NaAsCO (space group R3m) | DFT-r2SCAN (remark: doubtful) | volume per atom 29 A^3/atom
tetragonal K2MgCl4 (space group I4/mmm) | PET-MAD-S 1.6 (machine-learned potential) | volume per atom 27 A^3/atom
alpha-Zr2N2S, at 2 GPa | PET-OMAD-S (machine-learned potential) | volume per atom 14 A^3/atom [experiment: Zr2N2S (P-3m1) at ambient pressure: volume = 14.43 Å³/atom (diffraction)]
tetragonal BaPbW2O8 (space group I-4) | rSCAN | volume per atom 16 A^3/atom